Simulation summary

Compound  Symmetry  Case  Theory  Remark  Result  experimental value
lead(II,IV) oxide  Pbam, #55  Br incorporated on the Pb sublattice (site 2 of 2), 1 in 12  DFT-r2SCAN  -  theoretical widest gap near the Fermi level 0.596 eV; theoretical gap between filled and empty levels 0.110 eV  undoped Pb3O4 (P42/mbc): band gap 2.1 eV (powder, optical)
RhPoBr  -  neutral Po vacancy in a sheet, 36-atom cell  DFT-HSE06  -  theoretical widest gap near the Fermi level 1.397 eV; theoretical gap between filled and empty levels 1.397 eV  -
GeS2  I-42d  Si substituting for Ge, 1 in 16  MS-PBEl  -  theoretical widest gap near the Fermi level 3.040 eV; theoretical gap between filled and empty levels 3.040 eV  undoped GeS2 (amorphous): optical gap 3.2 eV (298 K, approximate)
LiNbCoAl  F-43m  Ta substituting for Nb, 1 in 16  DFT-HSE06  -  theoretical widest gap near the Fermi level 0.969 eV; theoretical gap between filled and empty levels 0.969 eV  -
Sb₂AsS₂  C2/m, #12  -  TASK  -  theoretical widest gap near the Fermi level 0.676 eV; theoretical gap between filled and empty levels 0.676 eV  -
CsCuZnSe₂  Cmme, #67  S incorporated on the Se sublattice, 12.5% S  DD-PBE0+SOC  -  theoretical widest gap near the Fermi level 3.352 eV; theoretical gap between filled and empty levels 3.352 eV  -
In₄Ga₄As₃Sb₅  P1, #1  P incorporated on the As sublattice (site 2 of 2), 1 in 6  DFT-HSE06  -  theoretical widest gap near the Fermi level 0.305 eV; theoretical gap between filled and empty levels 0.305 eV  -
MgZn₇O₈  C2/m, #12  neutral vacancy on the O sublattice (site 2 of 4), 48-atom cell  r²SCAN+rVV10  -  theoretical widest gap near the Fermi level 1.456 eV; theoretical gap between filled and empty levels 1.456 eV  -
ScBi₂AlO₆  P2₁/c, #14  -  DFT-HSE06  -  theoretical widest gap near the Fermi level 3.722 eV; theoretical gap between filled and empty levels 3.722 eV  -
cubic perovskite caesium cadmium chloride  -  neutral vacancy on the Cd sublattice, 40-atom cell  DFT-HSE06  doubtful: the moment doesn't fit the electron count, so bands are partly filled on this k-mesh  theoretical widest gap near the Fermi level 3.561 eV; theoretical gap between filled and empty levels 0.000 eV; net spin moment of the cell 0.750 μB; largest spin moment on one atom 0.055 μB  undoped CsCdCl3 (P63/mmc): optical gap 4.75 eV (optical absorption)
Mg2MnGaN4  Pmn21  neutral N vacancy (site 2 of 3), 32-atom cell  B3LYP  -  theoretical widest gap near the Fermi level 1.321 eV; theoretical gap between filled and empty levels 1.321 eV; net spin moment of the cell 9 μB; largest spin moment on one atom 2.395 μB  -
RbK₂P  Fm3̄m, #225  -  DFT (LDA)  -  theoretical widest gap near the Fermi level 0.733 eV; theoretical gap between filled and empty levels 0.733 eV  -